{"compound": "Sr4ZnTiOs2O12", "space_group": "P-1", "method": "r²SCAN+U", "largest local moment [μ_B]": 1.24, "μ_0M [T]": 0.00, "lowest energy among non-FM spin configurations, referenced to FM [meV per magnetic atom]": -77}
{"compound": "cubic ZnLiSb", "space_group": "#216", "method": "the RPA on formation and cohesion (on PBEsol's orbitals)", "E_coh (RPA) [eV atom⁻¹]": 2.19, "formation energy E_f at the RPA level [eV atom⁻¹]": -0.44}
{"compound": "tetragonal NbRuK2O6", "space_group": "#123", "method": "r²SCAN", "magnetization M [μB per atom]": 0.0}
{"compound": "tetragonal Pd2FeLi", "space_group": "#123", "method": "r²SCAN", "remark": "the magnetic order is undecided", "largest local moment [μ_B]": 3.46, "lowest energy among non-FM spin configurations, referenced to FM [meV per magnetic atom]": -1.6}
{"compound": "tetragonal Na4GeSe4", "space_group": "#114", "method": "GGA-PBE", "magnetization M [μB per atom]": 0.0}
{"compound": "trigonal ScCu2LuS4", "space_group": "#156", "method": "HSEsol", "computed E_g (direct) [eV]": 2.64, "mass density [g/cm3]": 5.33, "signed distance to the hull of all other phases (positive above) [meV/atom]": 10}
{"compound": "Na4Co5S10", "space_group": "C2/m", "method": "r²SCAN", "mass density [g/cm3]": 3.68, "signed distance to the hull of all other phases (positive above) [meV/atom]": 16, "cohesive energy E_c [eV atom⁻¹]": 3.79, "electronic density of states at the Fermi level N(E_F) [per eV per atom]": 0.61}
{"compound": "hexagonal LaBr3", "space_group": "#176", "method": "GGA-PBE", "atomic volume [A^3/atom]": 32, "lab value": "volume 30.98 Å³/atom (diffraction)"}